First-principles data

The (11-1) surface of PaCl5 [C2/c] was studied in r2SCAN+rVV10, where its specific surface energy equals 0.14 J m-2.

Within r2SCAN+U, manganese fluoride (Mn$_{7}$F$_{16}$) [#148] is found to have a density of 3.64 g/cm³ and a formation energy with respect to competing phases of 30 meV atom⁻¹.

zirconium tantalum nitride (ZrTa$_{4}$N) [#139] was studied in r2SCAN, where its atomic volume equals 16.4 Å3/atom.

Fe$_{5}$Ni$_{4}$ intermetallic [#139] was studied in r2SCAN, for the best-conducting or the mean polarisation, where its energy of the first plasmon for the polarisation of highest conductivity or averaged over polarisations equals 12.00 eV.

Within r2SCAN+U, TiVO4 [I41md] is found to have a B$_{0}$ of 256 GPa.

Within r2SCAN, LaAu$_{11}$Al intermetallic [#12] is found to have a formation enthalpy of -0.33 eV atom⁻¹.

Within r2SCAN, Ta$_{2}$Nb$_{5}$W$_{5}$ intermetallic [#12] is found to have an atomic volume of 17.0 Å3/atom.

barium lanthanum gallium oxide (BaLaGaO$_{4}$) [#19] was studied in r2SCAN, where its electronic dielectric permittivity ε$_{el}$ (r2SCAN meta-GGA) equals 4.05.

The (22-1) surface of K3AlO3 [C2/m] was studied in r2SCAN, where its specific surface energy equals 0.50 J m-2.

PbHo2O2 [I4/mmm] was studied in HSE06 (remark: 4f moments left out), where its magnetization M equals 0.00 μB/atom.

Ga$_{3}$O$_{3}$N [#166] was studied in HSE06, where its maximum directional lattice thermal conductivity κ$_{lat}$ at T = 300 K (BTE with HSE06 force constants) equals 14.49 W/(m K).

When InPO4 (Cmcm) is measured, the band gap is 4.5 eV (orthorhombic). Within HSE06, CrVO4-type indium phosphate is found to have a calculated energy band gap of 4.46 eV.

Experimentally, BaIn2O4 (monoclinic, P21/c) has a band gap of 2.8 eV (powder, diffuse reflectance). Within HSE06, barium indium oxide (BaIn$_{2}$O$_{4}$) [#62] is found to have a calculated energy band gap of 3.41 eV.

Within HSE06, with r2SCAN's spin-orbit correction, lithium scandium tungstate (LiScW$_{2}$O$_{8}$) [#15] is found to have a calculated band gap energy E$_{g}$ of the photodiode material of 4.90 eV.

Sr4GeAs4 [P-43n] was studied in r2SCAN+rVV10, where its LTC in the direction of easiest heat flow at 300 K from the phonon Boltzmann equation at the r2SCAN level equals 1.89 W/(m K).

barium strontium oxide (Ba$_{3}$Sr$_{4}$O$_{7}$) [#71] was studied in HSE06, where its calculated direct band gap equals 3.86 eV and its calculated SOC-corrected band gap equals 3.78 eV.

Within r2SCAN, magnesium orthogermanate (Mg$_{2}$GeO$_{4}$) [#91] (no spin) is found to have a formation enthalpy of -2.54 eV atom⁻¹.

Within r2SCAN, ZrLi$_{2}$TeO$_{6}$ [#146] is found to have a density of 5.10 g/cm³, a formation energy with respect to competing phases of -2 meV atom⁻¹ and a cohesive energy per atom of 5.12 eV atom⁻¹.

Within r2SCAN, a (001)-oriented surface of strontium lutetium oxide (SrLu$_{2}$O$_{4}$) [#63] is found to have a specific surface energy of 1.25 J m-2.

Within Boltzmann equation in r2SCAN+U, cobalt platinum oxide (CoPt$_{3}$O$_{6}$) [#65] (remark: without scattering by spins) is found to have a lattice thermal conductivity anisotropy κ$_{max}$/κ$_{min}$ at 300 K (r2SCAN+U, BTE) of 1.77, a κ$_{lat}$ along the lowest-conductivity axis (T = 300 K, BTE, r²SCAN+U) of 21.61 W/(m K) and an average lattice thermal conductivity at 300 K (r2SCAN+U) of 28.8 W/(m K).

In the lab, YSb (NaCl type, Fm-3m) shows a formation enthalpy of -50 kcal/mol. Within r2SCAN, B2 yttrium antimonide is found to have a formation enthalpy of -0.94 eV atom⁻¹.

Within TASK, GaSCl [#29] is found to have a calculated energy difference ΔE$_{g}$ between the smallest direct and fundamental band gaps in TASK of 0.00 eV.

Within r2SCAN, yttrium magnesium oxide (YMgO) [#64] is found to have a modulus of elasticity in shear of 22 GPa and an E of 59 GPa.

zinc beryllium sulfide (Zn$_{3}$BeS$_{4}$) [#121] (temperature: 300, grain: 20) was studied in r2SCAN, where its lattice contribution to the c-axis thermal conductivity at 300 K from Boltzmann transport theory at the r2SCAN level equals 19.65 W/(m K).